{"formula": "MnGaGe", "sg": "P4/nmm", "case": "+2.25% shear strain between [110] and [001]", "xc": "PBEsol+SOC", "net magnetic moment μ [μB per atom]": 0.74, "lab value": "unstrained MnGaGe (P4/nmm): saturation moment per atom = 0.5533 μB (4.2 K, saturation magnetization)"}